When hexagonal AlMo$_4$GeC$_2$ (No. 187) is calculated with PBEsol, the elastic constant C$_{33}$ is 359.0 GPa, the elastic constant C$_{44}$ is 126.2 GPa, the Poisson's ratio from the Hill-averaged bulk and shear moduli is 0.284, the longitudinal sound speed in the polycrystalline material is 6.639 km s⁻¹, the shear sound speed (polycrystalline) is 3.647 km s⁻¹ and the Debye temperature from elastic constants is 514.0 K.
We ran BLYP on orthorhombic IrCo$_3$Ba$_2$As$_4$ (No. 21) and found that its density of states within about 0.4 eV of the Fermi energy is 0.718 states/eV per atom, its degree of spin polarisation around E$_F$ is 9.33 % and its maximum local spin moment is 0.587 μ_B.
We ran PET-OMAD-S (machine-learned potential) on rhombohedral LaCaSbTe (No. 160) and found that its volume is 32.9 Å³ per atom.
We ran r2SCAN on triclinic Ca$_8$BaAs$_2$P$_4$ (No. 1) and found that its compression modulus is 42 GPa.
We ran HSE12s on orthorhombic SnGe$_2$ (No. 58) and found that its volume is 23.3 Å³ per atom.
When trigonal TiSTe (No. 156) is calculated with LDA, the calculated electronic band gap is 0.00 eV.
When monoclinic HfBaAs$_2$O$_8$ (No. 12) is calculated with HSE06, the volume is 16.2 Å³ per atom.
When CaZnO2 (P4/mmm) is calculated with PBEsol, the compression modulus is 138 GPa.
We ran PBEsol0 on Cd2HgZn3Te6 (P3m1) and found that its calculated minimum direct band gap is 1.792 eV.
When Fe4HfSi3 (P4/mmm) is calculated with HISS, the lowest zone-center optical phonon frequency (negative if imaginary) is 185.8 cm⁻¹.
We ran r2SCAN on trigonal ZnBeSeTe (No. 156) (at 1.5 GPa) and found that its ΔV/V$_0$ is -2.251 %.
We ran optB88-vdW on cubic Cu$_3$SbS$_4$ (No. 215) and found that its density of states within about 0.2 eV of the Fermi energy is 0.430 states/eV per atom, its G$_H$ is 18.04 GPa, its aggregate Young's modulus Y (VRH) is 49.69 GPa, its elastic constant C$_{11}$ is 86.17 GPa, its elastic constant C$_{12}$ is 58.13 GPa and its elastic constant C$_{44}$ is 21.35 GPa.
We ran HSE06 on tetragonal beryllium dihydride (No. 122) (-1.2% [100] uniaxial strain) and found that its calculated electronic band gap is 5.82 eV.
We ran vdW-DF-C09 on Sc4BiSb3S4 (I4mm) and found that its calculated electronic band gap is 0.00 eV.
When tetragonal ordered MgS$_{0.8}$Te$_{0.2}$ (No. 119) (under biaxial strain of -1% in the (001) plane) is calculated with r2SCAN+D3(BJ)-ATM, the calculated minimum direct band gap is 2.518 eV.
When monoclinic SnMnCu$_2$TeSe$_3$ (No. 8) is calculated with HSE06, the magnetic moment is 0.62 μ_B/atom.
We ran PBEsol on rhombohedral RhNaSe$_2$ (No. 160) and found that its volume is 22.1 Å³ per atom.
We ran PET-OMat-S (machine-learned potential) on orthorhombic Ga$_3$In$_2$BSb$_6$ (No. 25) and found that its formation energy is 0.06 eV atom⁻¹.
We ran BEEF-vdW on monoclinic ordered HgBr$_{1.5}$I$_{0.5}$ (No. 8) (at 2 GPa) (remark: without LO-TO splitting) and found that its highest optical phonon frequency at Γ is 213 cm⁻¹.
When β-cristobalite-type GeO2 (I-42d) (+1% biaxial strain in the (001) plane) is calculated with HSE06, the calculated electronic band gap is 5.73 eV. In the lab, unstrained GeO2 (rutile, P42/mnm) shows a band gap of 4.68 eV (10 K, optical absorption).
We ran DD-r2SCANH+SOC on orthorhombic AuAlSrS$_3$ (No. 63) and found that its calculated minimum direct band gap is 2.894 eV.
We ran rev-vdW-DF2 on rhombohedral gallium monosulfide (No. 166) (-1% [0001] uniaxial strain) and found that its lowest zone-center optical phonon frequency (negative if imaginary) is 73.29 cm⁻¹, its κ$_l$,avg (300 K) is 18.87 W/m-K, its in-plane (⊥ c) lattice thermal conductivity at 300 K is 26.72 W/m-K, its κ$_L$ along the c axis at 300 K is 3.174 W/m-K and its average lattice thermal conductivity of the isotopically pure crystal at 300 K is 19.78 W/m-K. In the lab, unstrained GaS (P63/mmc) shows a thermal conductivity of 10 W/(m K) (single crystal, in the basal plane, 295 K, steady-state heat flow).
We ran PET-OMAD-S (machine-learned potential) on orthorhombic vanadium(II) sulfide (No. 62) (strained +2.25% in shear between [001] and [100]) and found that its strain energy is 3.119 meV/atom and its shearing stress (τ) is 3.424 GPa.
When rhombohedral SnCdAg$_2$Br$_6$ (No. 146) is calculated with AM05, the harmonic average of the effective mass of holes over crystal directions is 1.056 m0.
We ran r2SCAN on tetragonal magnesium monoxide (No. 136) and found that its a-axis length is 5.490 angstrom, its length of lattice vector c is 3.263 angstrom, its mass density is 2.722 g/cm^3, its mean nearest-neighbor separation is 1.948 angstrom, its minimum first-shell coordination distance d$_{min}$ of Mg is 1.948 angstrom and its distance from Mg to its farthest first-shell neighbor is 1.992 angstrom. In experiments on MgO (Fm-3m), the density is 3.584 g/cm³ (X-ray diffraction).
When monoclinic ordered BeSiAs$_{1.5}$P$_{0.5}$ (No. 5) is calculated with PET-OMat-S (machine-learned potential), the G$_H$ is 58.29 GPa, the aggregate Young's modulus Y (VRH) is 140.6 GPa, the highest Γ-point phonon frequency of the simulation cell is 566.0 cm⁻¹, the E$_{mix}$ (ref. BeSiP$_2$ and BeSiAs$_2$, both I$\bar{4}$2d) is 4.605 meV/atom, the Poisson's ratio from the Hill-averaged bulk and shear moduli is 0.206 and the longitudinal sound speed in the polycrystalline material is 6.554 km s⁻¹.
We ran HISS on tetragonal In$_3$PtLa (No. 107) (under biaxial strain of +1% in the (001) plane) and found that its volume is 24.9 Å³ per atom.
When tetragonal SnGa$_4$Sb$_2$S (No. 121) is calculated with LDA, the volume is 25.8 Å³ per atom.
We ran LDA on trigonal In$_2$Pd$_2$Sc (No. 164) and found that its volume is 18.9 Å³ per atom.
When trigonal AlPSiS (No. 156) is calculated with MACE-MPA-0+D3(BJ) (machine-learned potential), the lowest zone-center optical phonon frequency (negative if imaginary) is 85.81 cm⁻¹.
We ran PBEsol on hexagonal Sn$_2$Ag$_3$Ni$_3$ (No. 187) and found that its volume is 15.3 Å³ per atom.
When CdO (Fm-3m) (+0.8% biaxial strain in the (001) plane) is calculated with HSE06, the calculated minimum direct band gap is 2.197 eV, the strain energy is 0.986 meV/atom and the mean in-plane normal stress in the tension-positive convention is 1.492 GPa. In the lab, unstrained CdO (rocksalt, Fm-3m) shows a smallest direct gap of 2.35 eV (direct optical gap).